Calculated properties

Formula	Space group	Case	Method	Volume [Å³/atom]	experiment
Mg2Ni3P	R-3m	-	r²SCAN	13	-
RaMo(PO4)2	P-1	-	r2SCAN+U	15	-
Au4Al	I4/m	-	r²SCAN	17	Au4Al (P213): volume = 16.59 Å³/atom (diffraction)
Er2PdGa3	Cm	-	r²SCAN	19	-
Cu2CdGeTe4	I-42m	-	r²SCAN	29	-
Tl2PbBi	P4/mmm	-	r²SCAN	31	-
zincblende beryllium selenide	-	-	HSE	17	-
SmTiGe	I4/mmm	-	r²SCAN	22	volume = 21.49 Å³/atom (diffraction)
KSnAs	P63mc	-	HSE06+D3	30	volume = 31.21 Å³/atom (diffraction)
Rh2HfSi	Fm-3m	-	r²SCAN	15	-
ordered Mg0.4Zn0.6Se	I-4m2	-	r2SCAN+rVV10	24	-
murdochite-type Ni6MnO8	-	-	GGA-PBEsol	9	volume = 9.60 Å³/atom (diffraction)
La2O2(SO4)	C2/c	-	r2SCAN+rVV10	14	-
Sc4AsSe4	I4/m	-	r²SCAN	22	-
Sr3Ge2Se7	P21/c	-	r2SCAN+rVV10	28	-
Gd3As2Te	P-3m1	-	r2SCAN+rVV10	27	-
CrAs	P63/mmc	-	r²SCAN	17	CrAs (Pnma): volume = 15.57 Å³/atom (diffraction)
Ti64Ni	P-6m2	no spin	r²SCAN	17	-
Y2MnSe4	Fd-3m	-	r2SCAN+U	28	-
FeB-type zirconium monogermanide	-	-	r2SCAN+rVV10	19	-
Th2Se3	Pnma	-	r²SCAN	26	-
Li3Al2	R-3m	-	r²SCAN	16	-
Zr3SiO8	I-42m	-	r2SCAN+rVV10	11	-
LiSnN	P63mc	-	r2SCAN+rVV10	15	-
Ta2FeAl3	P63/mmc	-	r²SCAN	15	-
Nd3Au3Sb4	I-43d	-	HSE06+D3	24	-
Sm3AgN	Imma	-	r²SCAN	23	-
Ti2CdN	P63/mmc	-	r²SCAN	14	-
CaRh	Pm-3m	-	r²SCAN	20	-
pyrite-type rhodium ditelluride	-	-	r²SCAN	23	volume = 22.27 Å³/atom (diffraction)
GdCo2Ge2	I4/mmm	-	r²SCAN	16	-
Fe2TiO5 (ferric titanate)	C2/c	-	r2SCAN+U	10	volume = 10.43 Å³/atom (diffraction)